Calculated properties

[PET-OMat-S (machine-learned potential)] GeLaNPt [P4/nmm, No. 129]: enthalpy of formation = -0.97 eV per atom
[hybrid DFT (HSE06)] Ba3O9PbZr2 [P-3m1, No. 164]: enthalpy of formation = -2.85 eV per atom
[optB88-vdW] Ga (gallium) [Cmcm, No. 63]: atomic volume = 20.0 Å^3/atom [experiment: volume = 18.68 Å³/atom (257 K, diffraction)]
[r2SCAN-L] AgCo3Mo2 [P-6m2, No. 187], lattice parameters set to Mo2Co3Ni values: magnetic moment = 0.43 μB/atom